Simulation summary

r2SCAN gives the (100) surface of Cd5SSe4 in I-4 (19.1 Å film) an electron affinity of 5.01 eV.
TASK gives a Mo dopant on an Al site in delafossite silver aluminium oxide in R-3m (1-in-7 replacement) (remark: doubtful) a theoretical widest gap near the Fermi level of 1.219 eV. Experimentally, undoped AgAlO2 (3-layer polytype, R-3m) has a band gap of 3.2 eV (powder, diffuse reflectance).
PET-OMAD-S (machine-learned potential) predicts that Lu substituting for Sc (next to 1 Fe, 6 Sc and 7 Zn) in Sc6FeZn5 in C2/m (1 in 12) has a substitution energy of 0.24 eV.
HSE06 gives a neutral Ta vacancy in TaIrRhZn in I-4m2 (32-atom cell) a density of states within about 0.4 eV of the Fermi level of 0.318 states/eV per atom.
HISS gives a slab model of the (11-20) surface of PdSe2 (palladium diselenide) (ca. 8 Å thick) a density of states within about 0.2 eV of the Fermi level of 0.318 states/eV per atom.
PBEsol gives the vanadium aluminum germanide V12Al3Ge in Pmmm a density of states within about 0.4 eV of the Fermi level of 1.340 states/eV per atom.
r²SCAN+SOC predicts that the (11-20) facet of Sr3Bi2 (tristrontium dibismuthide) in P-3m1 (11.2 Å thin film) has an ionization energy of 3.22 eV.
LDA gives the (110) facet of rubidium potassium cobalt hydride Rb2KCoH6 in Fm-3m (11.7 Å thin film) a theoretical smallest direct gap of 0.945 eV.
r2SCAN predicts that a Ge dopant on a C site (site 1 of 6) in MoTiSiC3 in P3m1 (1-in-18 replacement) has a density of states within about 0.4 eV of the Fermi level of 0.230 states/eV per atom.
TPSSh gives a Cd dopant on a Li site (site 2 of 2) in lithium scandium rhodium oxide Li2ScRhO4 in P2/m (1-in-8 replacement) (remark: doubtful) a net spin moment of the cell of 0.250 μB and a largest spin moment on one atom of 0.050 μB.
r2SCAN gives the (001) facet of LaSbO4 (lanthanum orthoantimonate) in C2/c (8.2 Å thin film) an electron affinity of 3.28 eV.
PBEsol predicts that Ti2Co3Ir2Pt intermetallic in C2/m has a volume of 12.8 Å³/atom.
PBEsol+DMFT gives a neutral N-site vacancy (next to 6 Cr) in Cr2Hf4CN5 in P-3m1 (periodic cell with 48 atoms) a largest lasting moment of a d shell in the paramagnet of 2.287 μB and a largest instantaneous moment of a d shell of 2.679 μB.
optPBE-vdW gives Ti5TaIn4 intermetallic in P4/mmm a density of states within about 0.4 eV of the Fermi level of 1.024 states/eV per atom.
PBEsol predicts that the (11-20) facet of strontium gallium silicide SrGaSi in P-6m2 (4.2 Å thin film) has a surface energy of 0.98 J/m2.
PET-MAD-S 1.6 (machine-learned potential) predicts that La substituting for Ba in Ba2RuN2 in I4/mmm (1 in 10) has a substitution energy of -1.01 eV.